Simulation summary

Calculations on 4H-silicon carbide (-2.4% uniaxial strain parallel to [0001]) with PBEsol yield an average volume per atom of 10 Å^3/atom. When unstrained SiC (R3m) is measured, the volume is 10.33 Å³/atom (diffraction). With SevenNet-0 (machine-learned potential), we obtain for In2GeS (space group R3m) an average volume per atom of 29 Å^3/atom. With PBE+D3(BJ), we obtain for ordered VPtS0.5Se3.5 (space group P3m1, #156) an average volume per atom of 20 Å^3/atom. With PBEsol, we obtain for RuCo (space group P3m1, #156) (-1% (0001) biaxial strain) an average volume per atom of 12 Å^3/atom. Calculations on Fe2OF3 (space group Cmcm, #63) (+0.5% (001) biaxial strain) with PET-OMat-S (machine-learned potential) (remark: not the ground state) yield an average volume per atom of 12 Å^3/atom. Calculations on AuYSeTe (space group P3m1, #156) (external pressure of 2 GPa) with PBE yield an average volume per atom of 29 Å^3/atom. With PBE, we obtain for Sr2LaFeO6 (space group R-3, #148) an average volume per atom of 14 Å^3/atom. Calculations on InBSH4 (space group F-43m, #216) with PET-MAD-S 1.6 (machine-learned potential) yield an average volume per atom of 10 Å^3/atom. With PBE, we obtain for Co2PI (space group P-6m2) an average volume per atom of 16 Å^3/atom. Calculations on VWSi4 (space group C2/m) (+3% biaxial strain in the (001) plane) with PBE yield an average volume per atom of 14 Å^3/atom. With PBE, we obtain for PdNi3Ge4 (space group Pm, #6) an average volume per atom of 15 Å^3/atom. With r²SCAN, we obtain for InGaO3 (space group P63/mmc, #194) (+1.6% (0001) biaxial strain) an average volume per atom of 12 Å^3/atom. Experiment gives unstrained InGaO3 (P63/mmc) a volume of 11.42 Å³/atom (diffraction). With PBE+D3(BJ), we obtain for WSTe (space group P-6m2, #187) an average volume per atom of 20 Å^3/atom. Calculations on hexagonal dicobalt germanide with PBE yield an average volume per atom of 12 Å^3/atom. With PBEsol, we obtain for Fe2CoNiB4 (space group Pm, #6) (+3% (010) biaxial strain) an average volume per atom of 8 Å^3/atom. Calculations on KLaCr2O6 (space group P4/mmm, #123) (external pressure of 8 GPa) with PBE yield an average volume per atom of 11 Å^3/atom.